Calculated properties

Au2SnBi (P-3m1) was studied in r²SCAN+D3(BJ) (remark: doubtful: it includes the strain energy of another functional's geometry), where its energy relative to the P3m1 order equals 0.707 meV/atom.
C4H5AsO4S (P-1) was studied in rVV10, where its calculated band gap equals 2.6 eV.
La2Sn2O7 (Fd-3m) (-3% uniaxial strain along [001]) was studied in PET-OMAD-S (machine-learned potential), where its energy relative to the unstrained cell equals 8.084 meV/atom and its uniaxial stress, positive in tension equals -5.320 GPa.
Within PET-OMat-S (machine-learned potential), beta-strontium disilicide (I41/amd) is found to have a volume of 23 Å³ per atom. As measured, it has a volume of 22.63 Å³/atom (diffraction).
Ge2Si (I4/mmm) (started as I4/mmm) was studied in GGA-PBEsol, where its calculated band gap equals 0.0 eV.
TaCo4Ga3 intermetallic (I4/mmm) was studied in WC (remark: doubtful: it includes the strain energy of another functional's geometry), where its energy of formation equals -0.4 eV per atom.
Pd4CuAg (C2/m) (on the lattice of Pd4CuIn) was studied in r²SCAN, where its mean distance to the nearest neighbour equals 2.730 Å and its mean distance from the Ag site to its 12 nearest neighbours equals 2.797 Å.
C6H4N2O (P21/c) was studied in r²SCAN+D4 (remark: doubtful), where its mean electron mass equals 4.34 electron masses.
Within PBEsol+D3(BJ), Hg2SiS4 (I-42m) is found to have an energy of formation of -0.5 eV per atom.
Within PET-MAD-S 1.6 (machine-learned potential), Pb2Hg2SeTe3 (R-3m) (remark: without LO-TO splitting) is found to have a top optical phonon of 116 cm⁻¹.
Within HLE16, cadmium hexafluorozirconate (CdZrF6) (Cmme) is found to have a calculated smallest direct gap of 6.389 eV.
Within HSE, manganese rhenium boride (MnReB8) (P2/m) (remark: doubtful) is found to have an energy of formation of 0.0 eV per atom.
Within GGA-PBEsol, Cu12In3Sn intermetallic (P4/mmm) (remark: without LO-TO splitting) is found to have a top optical phonon of 212 cm⁻¹.
SnSbSe2 (P21/m) was studied in GGA-PBEsol, where its volume equals 27 Å³ per atom.
hafnium niobium telluride (Hf2NbTe6) (C2/m) was studied in BEEF-vdW, where its calculated band gap equals 0.0 eV.
CdGeIn2O5 (P3m1) was studied in r²SCAN+rVV10, where its volume equals 13 Å³ per atom.
Within GGA-PBEsol, MoPd7 intermetallic (I4/mmm) (-2.25% biaxial strain in the (100) plane) is found to have a density of states within about 0.2 eV of the Fermi level of 0.909 states/eV per atom, an energy relative to the unstrained cell of 13.37 meV/atom and a mean in-plane stress, positive in tension of -6.765 GPa.
Within GGA-PBEsol, zirconium cobalt antimonide (Zr2CoSb) (P21/m) is found to have a volume of 19 Å³ per atom.
Rb2PdH6 (Fm-3m) (+1% biaxial strain in the (001) plane, other dimensions held) was studied in vdW-DF-C09, where its calculated band gap equals 3.8 eV.
Within HISS, yttrium iodide (YI3) (P63/m) (on the lattice of NpI3) is found to have a calculated band gap of 3.4 eV.
Au2MnF6 (C2/m) was studied in PET-OMat-S (machine-learned potential), where its volume equals 16 Å³ per atom.
Within r²SCAN+rVV10, Pb4SiC3 (P-6m2) is found to have a density of 8.092 g/cm³, a mean distance to the nearest neighbour of 2.384 Å, a lattice constant a of 4.071 Å, a lattice constant c of 12.76 Å and a mean distance from the Pb site to its 3 nearest neighbours of 2.384 Å.
cadmium hafnium zirconium nitride (Cd2HfZrN4) (P2/m) (on the lattice of Mg2HfZrN4) was studied in GGA-PBEsol (remark: doubtful), where its mean electron mass equals 0.94 electron masses.
Within SevenNet-0 (machine-learned potential), V4Mo3Mn (P4/mmm) (remark: without LO-TO splitting) is found to have a top optical phonon of 239 cm⁻¹.
Nb6MoOs intermetallic (Pmmm) was studied in mBEEF, where its density of states within about 0.2 eV of the Fermi level equals 0.647 states/eV per atom.
Within MS1, Au2CdZn (P4/mmm) (started as P4/mmm) is found to have an energy of formation of -0.2 eV per atom.
niobium diselenide (NbSe2) (P63mc) was studied in r²SCAN+D3(BJ), where its density of states within about 0.4 eV of the Fermi level equals 0.720 states/eV per atom.
Within GGA-PBEsol, CoPt5 intermetallic (C2/m) is found to have a lattice constant a of 11.93 Å, a lattice constant b of 2.729 Å, a lattice constant c of 5.452 Å, a density of 19.90 g/cm³, a mean distance to the nearest neighbour of 2.676 Å and a β of the conventional cell of 103.3 °.
Within PET-OMat-S (machine-learned potential), Cr3Al4Ga4 intermetallic (Cm) is found to have a shear modulus (Hill average) of 68.19 GPa, a Young's modulus (Hill average) of 173.7 GPa, a Poisson's ratio (Hill average) of 0.274, a longitudinal speed of sound in a polycrystal of 6.151 km/s, a transverse speed of sound in a polycrystal of 3.434 km/s and an elastic Debye temperature of 470.4 K.
Within GGA-PBEsol, CrPd6Au2 intermetallic (C2/m) is found to have a mean distance from the Cr site to its 12 nearest neighbours of 2.752 Å.
Within r²SCAN+D3(BJ), carbon dioxide (CO2) (Pnma) (at 1 GPa) is found to have a calculated band gap of 7.3 eV.
In4Ga3P5Bi2 (R3m) was studied in r²SCAN, where its energy of formation equals 0.0 eV per atom.